Computed values

Within DFT-PBEsol, the (1 1 0) face of HgPtSn in F-43m, no. 216 (11.3 Å thick) is found to have a workfunction of 4.6 eV.

Within DFT (r2SCAN), the (1 1 0) face of CN4Ta2V3 in I4/mmm, no. 139 (6.3 Å thick) is found to have a workfunction of 3.2 eV.

Within DFT-PBEsol, the (1 1 1) face of Cu3Au-type Pt3Zn (8.9 Å thick) is found to have a workfunction of 5.3 eV.

A (10-11) thin film of Ni3S2 (thickness ~12 Å, Mg replacing the outermost Ni atoms) was studied in DFT-PBE, where its workfunction equals 4.4 eV.

A sheet of Nb3Se2S4 in P1 (1 layer) was studied in DFT-PBE, where its workfunction equals 5.9 eV.

Within DFT-PBE, the (0 1 0) face of Mo2Si8TaW in Cmm2, no. 35 (11.8 Å thick) is found to have a workfunction of 4.4 eV.

An isolated sheet of alpha-Cl3Ti (1 monolayer) was studied in PBE+D3(BJ), where its workfunction equals 5.2 eV.

Within DFT-PBEsol, the (1 0 0) face of GePd2Si in Pmn21, no. 31 (3.5 Å thick) is found to have a workfunction of 4.8 eV.

The (111) surface of VIr3 in Pm-3m (4.4 Å film) was studied in DFT-PBE, where its workfunction equals 4.9 eV.

Within DFT (r2SCAN), a (001) thin film of AlNi (thickness ≈ 10 Å, indices referred to the ordered cell, Sn substituted for the outermost Al) is found to have a workfunction of 4.2 eV.

An isolated sheet of S2SiSnTe2 in Pm, no. 6 (3 monolayers) was studied in r2SCAN+rVV10 (remark: doubtful), where its workfunction equals 5.2 eV.

Within DFT-PBE, the (0 0 1) face of delta′-NTi2 in I41/amd, no. 141 (6.7 Å thick) is found to have a workfunction of 3.5 eV.

The (1 1 0) face of B2FeNi3 in Fmm2, no. 42 (7.3 Å thick) was studied in DFT-PBE, where its workfunction equals 4.6 eV.

Within DFT-PBEsol, the (100) surface of Ga2AlAsSb2 in Imm2 (6.4 Å film) (remark: doubtful) is found to have a workfunction of 4.7 eV.

An isolated sheet of S4SnZr in P2/m, no. 10 (4 monolayers) was studied in DFT (LDA), where its workfunction equals 6.6 eV.

The (10-10) face of hexagonal close-packed Ru (7.0 Å thick) was studied in DFT (r2SCAN), where its workfunction equals 4.8 eV. As measured, it has a work function of 4.6 eV (single crystal, (10-10) face, recommended from several methods).

Cl substituting for Se (site 2 of 3) in a sheet of S2Se3Sn3Te (substituted fraction x = 1/9) was studied in DFT-PBE (remark: doubtful), where its workfunction equals 5.3 eV.

Within optB88-vdW, the (010) surface of AgGaSeTe in Cm (7.9 Å film) (remark: doubtful: the cells may differ in a second way, such as a distortion that only some of them made, so their differences needn't come from the stated change) is found to have a workfunction of 4.4 eV.

The (1 1 0) face of PtSn4 in Ccce, no. 68 (11.2 Å thick) was studied in DFT (LDA), where its workfunction equals 4.4 eV. In the lab, PtSn4 (orthorhombic PtSn4, Ccce) shows a work function of 4.7 eV (film, (010) face, photoemission secondary electron cut-off).

A (100) film of GaAl3 (about 13 Å thick ({211} on the underlying cubic axes), with Ge for the outermost Ga) was studied in DFT-PBEsol, where its workfunction equals 4.5 eV.

Within DFT-PBEsol, the (1 0 0) face of CoNiSi2 in P21, no. 4 (13.2 Å thick) is found to have a workfunction of 5.0 eV.

The (10-10) face of SbTe in P-3m1, no. 164 (8.7 Å thick) was studied in DFT-PBEsol, where its workfunction equals 4.0 eV.

The (11-20) face of CGe2Sn3 in P3m1, no. 156 (6.1 Å thick) was studied in DFT-PBE, where its workfunction equals 4.2 eV.

Within PBE+rVV10L, the (1 0 0) face of Au5Li2 in C2/m, no. 12 (9.4 Å thick) is found to have a workfunction of 4.1 eV.